Calculated properties

The (100) surface of TaCo3 (I4/mmm) (3.6 Å film) was studied in r²SCAN, where its net magnetic moment μ equals 1.10 μB per atom.

A neutral Zn-site vacancy (next to 4 Ag, 2 La and 6 Zn) in monoclinic Ag5LaZn7 (C2, No. 5) (26-site supercell) was studied in GGA-PBEsol, where its avg. 1NN radial relaxation around the defect (+ outward, − inward) equals -0.075 Å and its largest displacement of a host atom equals 1.396 Å.

Within HSE06, the (010) surface of Sc2CuGe2 (C2/m) (8.1 Å film) is found to have a WF of 4.05 eV.

Within GGA-PBEsol, neutral Ca on the Ga site in tetragonal CaGaIn6 (P4/mmm, No. 123) (32-atom supercell, elemental reference states) is found to have a formation energy of -1.40 eV.

Within PET-OMat-S (machine-learned potential), neutral Ag on the Sc site in tetragonal Ag3Mg2Sc2Zn (P-4m2, No. 115) (32-atom supercell, elemental reference states) is found to have a formation energy of 1.05 eV.

Nb substituting for Mo in tetragonal MoPd6Zn (P4/mmm, No. 123) (on 1 of 4 sublattice sites) was studied in GGA-PBEsol, where its substitution energy equals -1.73 eV.

Within GGA-PBEsol, the (100) surface plane of orthorhombic Fe3MnNi3Pt (Imm2, No. 44) (8.9 Å thick) is found to have an electronic density of states near the Fermi level (within about 0.2 eV) of 1.041 states/eV per atom, a spin polarization near EF of -35.21 % and a largest on-site spin moment of 3.868 μ_B.

tetragonal Al5Co2PtRu2 (P4mm, No. 99) was studied in PBEsol+DMFT, where its highest long-lived on-site d-electron moment in the paramagnetic (PM) phase equals 0.224 μ_B and its max. instantaneous d moment equals 1.367 μ_B.

monoclinic HSe2Ta (Cm, No. 8) was studied in PET-MAD-S 1.6+D3(BJ) (machine-learned potential), where its bulk modulus B equals 54 GPa.

As measured, undoped O4SnSr2 (Cmce) has an optical gap of 4.6 eV (roughly, at an unstated temperature, by optical absorption). Within HSE06, Sc substituting for Sr in tetragonal O4SnSr2 (P42/ncm, No. 138) (on 1 of 8 sublattice sites) is found to have a calculated maximum gap around the Fermi energy of 3.725 eV and a calculated energy separation between the highest filled and lowest empty states of 0.000 eV.

Within AM05, Mg3Pd2Au4Zn3 (Imm2) is found to have a calculated E_gap of 0.00 eV.

Within r²SCAN, neutral Sc on the Cr site in rhombohedral CrS3Sc (R-3, No. 148) (30-site supercell) is found to have a net μ_spin per cell of 15 μ_B and a largest on-site spin moment of 2.860 μ_B.

Within GGA-PBEsol, Rb substituting for Ba in laurionite-type BaHIO (on 1 of 8 sublattice sites) is found to have a substitution energy of 4.32 eV.

AgCuSn (F-43m) was studied in PET-MAD-S 1.6 (machine-learned potential), where its arithmetic mean of the Voigt and Reuss shear moduli equals 19.66 GPa, its Young's modulus (Voigt–Reuss–Hill average) equals 54.42 GPa, its elastic stiffness coefficient c11 equals 102.4 GPa, its elastic stiffness coefficient c12 equals 66.22 GPa, its elastic stiffness coefficient c44 equals 20.78 GPa and its Voigt-Reuss-Hill Poisson ratio ν_VRH equals 0.384.

The (11-20) surface plane of trigonal Au3CuNi2Sn6 (P-31m, No. 162) (10.7 Å thick) was studied in HSE06, where its WF equals 4.44 eV.

monoclinic Ba3PbSn3Zn2 (Cm, No. 8) was studied in GGA-PBEsol, where its theoretical density equals 6.390 g/cm3, its average nearest-neighbor distance equals 2.939 Å, its unit cell dimension a equals 12.88 Å, its lattice parameter b equals 4.720 Å, its c equals 9.536 Å and its cell angle beta (conventional cell) equals 97.36 deg.